Computed values

nevskite (bismuth monoselenide), ε_biax = +1% in the (0001) plane by PBE+D3(BJ) → volume 29.3 Å^3/atom [measured: unstrained BiSe (Fm-3m): volume = 26.87 Å³/atom (diffraction)]
I-gold monobromide by PBE+D3(BJ) → volume 27.9 Å^3/atom [measured: volume = 27.85 Å³/atom (diffraction)]
Pb3PtS7Zr (space group I4mm, tetragonal) by MACE-MPA-0 (machine-learned potential) → volume 25.2 Å^3/atom
L12 NbRh3 by PBE → volume 14.8 Å^3/atom [measured: volume = 14.34 Å³/atom (diffraction)]
Ge2MgO6Zn (space group R3, rhombohedral), ε_biax = -2% in the (0001) plane by PBEsol → volume 9.6 Å^3/atom
BCoN2 (space group P-3m1, trigonal), under 8 GPa by rev-vdW-DF2 → volume 8.6 Å^3/atom
Bi2Cr3O9Sb (space group C2/m, monoclinic) by PBE+U → volume 12.3 Å^3/atom
Al3As2Sb (space group P3m1, trigonal), ε_biax = -4.5% in the (11-20) plane by PBE → volume 24.2 Å^3/atom
CGeSiSn (space group Cm, monoclinic), +1.5% uniaxial strain parallel to [001] by PET-MAD-S 1.6 (machine-learned potential) → volume 18.5 Å^3/atom
BaCaO6V2 (space group P-6m2, hexagonal) by MACE-MPA-0 (machine-learned potential) → volume 13.6 Å^3/atom
AlCGaO (space group P3m1, trigonal), +3.6% uniaxial strain parallel to [0001] by PBE+D3(BJ) → volume 12.2 Å^3/atom
Hg4SSeTe2 (space group Aem2, orthorhombic) by SevenNet-0 (machine-learned potential) → volume 32.8 Å^3/atom
Ta2O5 (space group C2/m) by PBEsol → volume 17.9 Å^3/atom [measured: Ta2O5 (Pmmm): volume = 12.73 Å³/atom (diffraction)]
PtS2 (platinum(IV) sulfide) (space group P-3m1, trigonal) by optB86b-vdW → volume 18.2 Å^3/atom [measured: volume = 18.26 Å³/atom (diffraction)]
Al5As5InP (space group Cm, monoclinic) by r2SCAN+D4 → volume 23.0 Å^3/atom
Cs4GaP4V (space group I222, orthorhombic) by LDA → volume 30.8 Å^3/atom
CSi3 (space group Pm) by LDA → volume 14.4 Å^3/atom
ZnGeTi2O6 (space group R3), -1% biaxial strain in the (0001) plane by r2SCAN → volume 11.1 Å^3/atom
Ti2NbCN2 (space group P3m1) by SevenNet-l3i5 (machine-learned potential) → volume 10.3 Å^3/atom
MoO6Te (space group P4/mmm, tetragonal), under 4.5 GPa by r2SCAN → volume 13.2 Å^3/atom
LiCaAlF6 (lithium calcium hexafluoroaluminate) (space group P312, trigonal) by PW91 → volume 12.0 Å^3/atom [measured: LiCaAlF6 (P-31c): volume = 11.57 Å³/atom (diffraction)]
N2OTi2 (space group Cmc2_1, orthorhombic) by r2SCAN → volume 16.4 Å^3/atom
InO3Sc (space group R3c, rhombohedral) by MACE-MPA-0+D3(BJ) (machine-learned potential) → volume 12.4 Å^3/atom
Cs2MgO6S2 (space group R-3m, rhombohedral) by MACE-MPA-0+D3(BJ) (machine-learned potential) → volume 16.8 Å^3/atom
K2NbO6Ta (space group P4/mmm, tetragonal), +3% uniaxial strain parallel to [100] by LDA → volume 12.6 Å^3/atom
Ba2O6TiZr (space group P4mm, tetragonal), -2% uniaxial strain parallel to [100] by LDA → volume 13.2 Å^3/atom
ordered Ge0.5Si2.5N4 (space group Pm, monoclinic), ε_biax = -2.4% in the (001) plane by MACE-MPA-0+D3(BJ) (machine-learned potential) → volume 10.4 Å^3/atom
AgAl (space group Cmmm, orthorhombic) by EAM (force field) (remark: doubtful: it relaxed to a cell whose proportions differ from the given one's by over 8%) → volume 17.3 Å^3/atom [measured: AgAl (R-3m): volume = 17.18 Å³/atom (diffraction)]
ordered W0.5Mo0.5N (space group Pmma, orthorhombic) by LDA (remark: doubtful: the cells may differ in a second way, such as a distortion that only some of them made, so their differences needn't come from the stated change) → volume 9.8 Å^3/atom
Sr2InSbN4 (space group C2/m), +0.75% biaxial strain in the (001) plane by PBE → volume 15.1 Å^3/atom
ordered Sn0.5Ge0.5S (space group Cm, monoclinic), ε_biax = -0.75% in the (001) plane by LDA → volume 20.7 Å^3/atom
NbTa5 (space group P2/m, monoclinic), ε_biax = +1% in the (001) plane by PBEsol → volume 17.8 Å^3/atom